Within r2SCAN+U, FeMoO3 in Pnma is found to have a bulk modulus of 158 GPa.

In the lab, Li2O (antifluorite (alpha), Fm-3m) shows a bulk modulus of 75 GPa (powder XRD under pressure). Within DFT (r2SCAN), Li2O in P-3 is found to have a bulk modulus of 82 GPa.